* Ca3Ag2Zn7 in R-3m: r²SCAN volume per atom 18.9 Å^3/atom
* LaNiCuSn2 intermetallic in #129: r²SCAN volume per atom 21.0 Å^3/atom
* Ge2MgMnO6 in #14: r2SCAN+U volume per atom 11.8 Å^3/atom
* calcium scandium tin oxide Ca2Sc2Sn2O in #139: r²SCAN volume per atom 23.1 Å^3/atom
* Hf2Pt2In intermetallic in #127: r²SCAN volume per atom 19.1 Å^3/atom
* Y2NiRu in P4/mmm: r²SCAN volume per atom 19.4 Å^3/atom
* rubidium yttrium actinium sulfide Rb3YAc2S6 in #12: r2SCAN+rVV10 volume per atom 30.6 Å^3/atom
* rubidium potassium hydride RbKH in #166: r2SCAN+rVV10 volume per atom 40.2 Å^3/atom
* C10H6N2O4S2 in #14: r2SCAN+rVV10 volume per atom 11.0 Å^3/atom [experiment: volume = 11.78 Å³/atom (293 K, diffraction)]
* SrAg2Al10 in Fmmm: r²SCAN volume per atom 18.2 Å^3/atom
* Cs2Po in #225: r2SCAN+rVV10 volume per atom 61.5 Å^3/atom
* ZrNiCuZn intermetallic in #216: r²SCAN volume per atom 14.3 Å^3/atom